Computed values

MoPtNiAl$_{3}$ (Amm2), +1.2% axial strain in the [100] direction | LDA | average DOS within approximately ±0.2 eV of the Fermi level 0.633 states/eV per atom
MgAg$_{2}$In (Fm$\bar{3}$m), -3% axial strain in the [111] direction | PBEsol (remark: doubtful) | total energy per atom referenced to zero strain 8.347 meV atom⁻¹
MnFePtNi$_{9}$ (Amm2), +1.2% equibiaxial strain in (001) | PBEsol | magnetization M 0.99 μB per atom
KFe2S6 (Fd-3m) | TPSS (remark: not the ground state) | magnetization M 0.45 μB per atom
BTaO4 (I41/amd) | r2SCAN | K$_{0}$ 299 GPa
In$_{3}$La (P4/mmm), in the unit cell of Li$_{3}$La | PET-OMAD-S (machine-learned potential) | Voigt–Reuss–Hill shear modulus 24.12 GPa | E$_{Hill}$ 62.83 GPa | single-crystal elastic constant C11 100.4 GPa | single-crystal elastic constant C12 85.01 GPa | single-crystal elastic constant C13 24.94 GPa | single-crystal elastic constant C33 58.25 GPa
ZrWSe$_{5}$ (I4mm) | PET-OMat-S (machine-learned potential) | lowest optical phonon frequency at Γ (imaginary shown as negative) -50.52 cm^-1
Hf$_{3}$Si$_{3}$N$_{8}$ (R3), [1$\bar{1}$00] axis strained by +1.5%, remaining dimensions unchanged | PBEsol | total energy per atom referenced to zero strain 1.730 meV atom⁻¹ | uniaxial stress σ (positive in tension) 3.308 GPa
Sr$_{3}$CaPtO$_{6}$ (R$\bar{3}$c) | PBE | enthalpy of formation -2.33 eV/atom
TaNbCN (R3m), +1.5% equibiaxial strain in (11$\bar{2}$0) | LDA | average DOS within approximately ±0.2 eV of the Fermi level 0.301 states/eV per atom | avg. Fermi velocity v$_{F}$ 7.715 10⁵ m/s | total energy per atom referenced to zero strain 9.520 meV atom⁻¹ | mean in-plane stress σ$_{∥}$ (positive = tensile) 9.346 GPa
tetrataenite (NiFe) | optB88-vdW | average DOS within approximately ±0.2 eV of the Fermi level 0.657 states/eV per atom | avg. Fermi velocity v$_{F}$ 4.460 10⁵ m/s | spin polarization ratio near the Fermi energy -43.70 % | maximum local spin moment 2.593 μB; vs observed: Fe0.5Ni0.5 (alloy, Fm-3m): ordered moment = 2.6 μB (for Fe, neutron diffraction and magnetometry)
TiPtS$_{2}$Se$_{2}$ (P2/m) | PBE+D3(BJ) (remark: without LO-TO splitting) | ω$_{max}$(Γ) 314 cm^-1
Zr$_{4}$CoPt$_{3}$Si$_{4}$ (Pm) | r2SCAN | theoretical bandgap 0.00 eV
ZrMnAuIn (P4mm) | PBE | magnetization M 0.73 μB per atom
Tl$_{2}$ClBr (P4mm) | PBE | enthalpy of formation -0.96 eV/atom
Mo$_{6}$CoPt (Pm$\bar{3}$) | PBEsol | average DOS within approximately ±0.2 eV of the Fermi level 1.145 states/eV per atom | spin polarization ratio near the Fermi energy -21.16 %
AlAg2Ni (Pmm2), at 12 GPa | PBE | average DOS within approximately ±0.2 eV of the Fermi level 0.388 states/eV per atom
MnTe$_{2}$ (Pa$\bar{3}$), in the unit cell of RuTe$_{2}$ | HSE06 | magnetization M 1.14 μB per atom
hexagonal WC (P$\bar{6}$m2), +3% equibiaxial strain in (0001) | PBEsol | mean atomic volume 10.9 Å^3/atom; vs observed: unstrained WC (P-6m2): volume = 10.38 Å³/atom (diffraction)
YScInN3 (P3m1) | PBE | cell length a 3.357 Å | unit cell dimension c 8.045 Å | mass density 6.149 g/cm³ | mean nearest-neighbour distance 2.332 Å
Hf$_{4}$Se$_{3}$S$_{5}$ (P3m1) | HSE06 (remark: doubtful: it includes the strain energy of another functional's geometry) | total energy with respect to the Cm configuration with 58% unlike-atom pairs 0.158 meV atom⁻¹
Au8O3S (P-42m), -1.6% biaxial strain in the (001) plane | PBEsol | effective mass of electrons 0.59 mₑ
Al4Sb3P (P-43m), +3% uniaxial strain along [111], other dimensions held | PBEsol (remark: doubtful) | relative permittivity ε$_{r}$ (electronic contribution, averaged over directions) 11.80
AgCuCl$_{2}$ (P3m1) | r2SCAN | theoretical bandgap 0.62 eV
SiGe (P6$_{3}$/mmc) | PBE | theoretical bandgap 0.39 eV; vs observed: Si0.5Ge0.5 (alloy, amorphous): optical gap = 1.43 eV (film, hydrogenated a-Si,Ge:H, about 50 at.% Ge, magnetron sputtered, Tauc plot)
Pb$_{2}$ZrTiO$_{6}$ (I4mm), -2% equibiaxial strain in (100) | PBEsol | total energy per atom referenced to zero strain 8.139 meV atom⁻¹ | mean in-plane stress σ$_{∥}$ (positive = tensile) -4.805 GPa
Sn$_{3}$Si$_{2}$C$_{3}$ (P3m1) | PET-OMat-S (machine-learned potential) | single-crystal elastic constant C11 157.8 GPa | single-crystal elastic constant C12 56.18 GPa | single-crystal elastic constant C13 15.84 GPa | single-crystal elastic constant C33 87.58 GPa | single-crystal elastic constant C44 -9.68 GPa
Cd$_{3}$SnTe$_{4}$ (P4/mmm) | PBEsol | average DOS within approximately ±0.2 eV of the Fermi level 0.300 states/eV per atom
alpha-MoSi$_{2}$ (I4/mmm), at 12 GPa | PET-OMAD-S (machine-learned potential) (remark: without LO-TO splitting) | ω$_{max}$(Γ) 444 cm^-1; vs observed: MoSi2 (I4/mmm) at ambient pressure: highest zone-centre phonon = 440 cm⁻¹ (Raman scattering)
Pb2RuSnO6 (P4/mmm) | PBE | mass density 9.069 g/cm³ | mean nearest-neighbour distance 2.179 Å | cell length a 4.025 Å | unit cell dimension c 8.254 Å | Ru-site bond length averaged over the 6 nearest neighbours 2.015 Å
NbW$_{2}$ (P$\bar{3}$m1) | PBEsol | theoretical bandgap 0.00 eV
fcc Pt, at 8 GPa | PBE | average DOS within approximately ±0.2 eV of the Fermi level 1.762 states/eV per atom | avg. Fermi velocity v$_{F}$ 4.340 10⁵ m/s